| formula | symmetry | case | expt. | functional | remark | result |
|---|---|---|---|---|---|---|
| Mn4GeTe5 | R-3m | - | - | DFT-PBEsol | not the ground state | C13 29.19 GPa; C33 72.89 GPa; C44 42.69 GPa; largest local spin magnetic moment μ_spin 4.167 Bohr magnetons; VRH Poisson's ratio 0.208; longitudinal wave speed cL in a polycrystal 3.548 km s⁻¹ |
| H6 Mn1 Na1 Pb1 | F-43m | - | - | AM05 | - | mean density of states in a window of roughly ±0.2 eV centred on EF 0.373 states/eV per atom; spin polarisation near the Fermi level -100 %; largest local spin magnetic moment μ_spin 1.572 Bohr magnetons |
| Cu2 Lu1 O2 Sc1 Se2 | P4mm | -4.5% uniaxial strain parallel to [110] | - | mBJ | - | median energy of optical excitations 6.045 eV |
| MoTa2Nb4 | C2/m | - | - | PET-OMat-S (machine-learned potential) | - | bulk modulus K 184 GPa |
| Ba3 Lu2 Se6 | I4/mmm | - | - | MACE-MPA-0 (machine-learned potential) | without LO-TO splitting | highest-frequency Γ mode without LO–TO splitting 221 cm⁻¹ |
| Fe1 Ir3 Ni2 | Cmmm | in the FeCo3Ni2 lattice | - | PBEsol+DMFT | - | largest persistent d-electron local moment in the paramagnet 1.221 Bohr magnetons; max. d-shell μ_inst 2.038 Bohr magnetons |
| C2H6N4Se2 | P21/c | at a pressure of 1.5 GPa | - | r2SCAN+D3(BJ)-ATM | - | directional harmonic mean hole mass ⟨1/mh*⟩⁻¹ 1.309 mₑ |
| Cr1 K1 Li1 O4 | I-4 | +1% isotropic strain within the (001) plane | - | DFT-r2SCAN | - | total energy per atom referenced to zero strain 0.195 meV/atom; average in-plane stress (σxx + σyy)/2 (tensile > 0) 0.265 GPa |
| H1 La1 S1 | P-6m2 | at a pressure of 3 GPa | - | DFT-HSE06 | - | computed minimum direct energy gap 3.388 eV; directional harmonic mean hole mass ⟨1/mh*⟩⁻¹ 0.380 mₑ |
| KReF6 | Fm-3m | +3% uniaxial strain along [110], other dimensions held | - | DFT-PBEsol | - | spin polarisation near the Fermi level 100 %; largest local spin magnetic moment μ_spin 1.523 Bohr magnetons; total energy per atom referenced to zero strain 0.406 meV/atom; uniaxial stress σ (positive in tension) 0.613 GPa |
| chalcopyrite cadmium germanium phosphide | I-42d | +2.4% isotropic strain within the (110) plane | unstrained CdGeP2 (I-42d): volume = 22.15 Å³/atom (diffraction) | DFT-HSE06 | - | atomic volume 23.2 Å^3/atom |
| HfO2 | Pca21 | - | - | DFT-r2SCAN | - | CBM effective mass 1.98 mₑ |
| ordered Ta0.5Nb0.5 | Pmm2 | - | - | DFT (LDA) | - | mean density of states in a window of roughly ±0.4 eV centred on EF 1.415 states/eV per atom |
| Hg1 O6 Ta2 | P42/mnm | +3% isotropic strain within the (001) plane | - | TM | - | atomic volume 13.3 Å^3/atom |
| Co1 Cu2 Sb8 | P-1 | - | - | DFT-HSE06 | - | computed bandgap energy 0.00 eV |
| B1 Pb1 Y3 | Pm-3m | - | - | DFT-PBEsol | - | computed bandgap energy 0.00 eV |
| UAl2 | Fd-3m | +3% uniaxial strain along [001], other dimensions held | - | DFT-HSE06 | - | mean density of states in a window of roughly ±0.2 eV centred on EF 0.325 states/eV per atom; spin polarisation near the Fermi level -19.58 %; largest local spin magnetic moment μ_spin 2.544 Bohr magnetons |
| Sr2LuInTe4 | P2/m | P2/m order with 46% unlike pairs | - | DFT-HSE06 | - | computed bandgap energy 0.38 eV |
| Mo1 N2 V1 | P-6m2 | - | - | PET-OMat-S (machine-learned potential) | - | VRH shear modulus G 195.5 GPa; VRH Young's modulus 493.7 GPa; C11 591.7 GPa; C12 194.4 GPa; C13 204.4 GPa; C33 752.7 GPa |
| orthorhombic zinc germanium nitride | Pna21 | - | - | mBJ | - | directional harmonic mean hole mass ⟨1/mh*⟩⁻¹ 0.637 mₑ |
| Ga2 Mn1 Nd2 Re1 | P-4m2 | - | - | DFT-r2SCAN | - | mean density of states in a window of roughly ±0.2 eV centred on EF 1.857 states/eV per atom; spin polarisation near the Fermi level 53.24 %; largest local spin magnetic moment μ_spin 3.456 Bohr magnetons |
| Co1 Pd2 | C2/m | nonmagnetic calculation | - | LAK | - | mean density of states in a window of roughly ±0.2 eV centred on EF 1.842 states/eV per atom |
| Ca1 In4 Sc2 | I4/mmm | - | - | PET-OMat-S (machine-learned potential) | - | C44 32.33 GPa; VRH Poisson's ratio 0.257; longitudinal wave speed cL in a polycrystal 4.064 km s⁻¹; polycrystalline transverse sound velocity 2.322 km s⁻¹; ΘD (elastic) 262.0 K |
| Mn2P2O7 | P21/c | - | - | DFT-r2SCAN | - | mean distance between the manganese site and the 6 closest atoms 2.194 Å |
| Ag2 Au1 Sb1 Te4 | I-42m | - | - | MACE-MPA-0 (machine-learned potential) | - | lowest zone-center optical phonon frequency (negative if imaginary) 26.14 cm⁻¹ |
| sodium hydrosulfide | Pmc21 | - | NaHS (R-3m): density = 1.79 g/cm³ (298 K) | DFT-PBEsol | - | density ρ 1.435 g/cc; nearest-neighbor distance averaged over all atoms 1.836 Å; unit-cell edge length a 7.334 Å; b 4.208 Å; cell length c 8.410 Å; mean distance between the sodium site and the 4 closest atoms 2.794 Å |
| Ti2BN | Cmcm | - | - | r2SCAN-L | - | mean density of states in a window of roughly ±0.2 eV centred on EF 0.379 states/eV per atom |
| Ba1 F1 Sc1 Te2 | P4/mmm | - | - | PET-MAD-S 1.6 (machine-learned potential) | - | bulk modulus K 53 GPa |
| Ga2P2SnO8 | P-3 | - | - | r2SCAN+rVV10 | - | computed minimum direct energy gap 3.798 eV |
| Cd1 Ge1 Li2 S3 Se1 | Cm | - | - | DFT-PBEsol | doubtful: two programs disagree under PBEsol | directional harmonic mean hole mass ⟨1/mh*⟩⁻¹ 1.202 mₑ |
| ordered Mo0.25W0.75Co2 | P-4m2 | - | - | DFT-PBEsol | - | ΔHf -0.02 eV/atom |
| Ga2 In1 | I4/mmm | +2% uniaxial strain parallel to [100] | - | DFT-HSE06 | - | computed bandgap energy 0.00 eV |